Computed values

crystal & symmetry & system & method & computed bandgap energy [eV] & expt. \\
\hline
triclinic C$_{11}$H$_{17}$NSe$_{3}$ & P1 & - & GW (G₀W₀@r2SCAN) & 5.10 & - \\
In5AgSeS7 & R3m & - & HSE06 & 0.98 & - \\
Y2SiCrO8 & I-4 & on the lattice of Y2SiMoO8 & PBEsol & 0.90 & - \\
orthorhombic Si$_{5}$Ge$_{4}$Sn & Imm2 & at 2 GPa & evGW0@r2SCAN & 0.56 & - \\
orthorhombic C$_{2}$Cl$_{4}$N$_{3}$P & Cmcm & - & HSE06+D3 & 4.95 & - \\
monoclinic CrTa$_{4}$NbC$_{6}$ & P2/m & - & MS1 & 0.00 & - \\
monoclinic C$_{3}$H$_{9}$ClPb & P2$_{1}$/m & at 4 GPa & HSE06+D3 & 5.30 & - \\
monoclinic CsInSe$_{3}$ & Cc & - & HSE06 & 2.64 & - \\
monoclinic GaAl$_{3}$As$_{2}$P$_{2}$ & Pm & -1.5% uniaxial strain along [010] & HSE06@PBE & 1.97 & - \\
tetragonal Hf$_{2}$ZrGeO$_{8}$ & I$\bar{4}$2m & - & HSE06 & 6.06 & - \\
monoclinic MnFeCo$_{3}$Ni$_{2}$Pd & C2/m & - & HSE06 & 0.00 & - \\
BaSrNb4O12 & P2/m & +2.4% biaxial strain in the (100) plane & HSE06 & 3.86 & unstrained Sr0.5Ba0.5Nb2O6 (tetragonal tungsten bronze, P4bm): band gap 3.26 eV (ceramic, spectroscopic ellipsometry) \\